How well do first-principles methods describe C4H6N2O (C2/c)?

Volume
- calculated, r²SCAN+rVV10: 8.68 Å³/atom
- expt.: 9.17 Å³/atom (100 K, diffraction)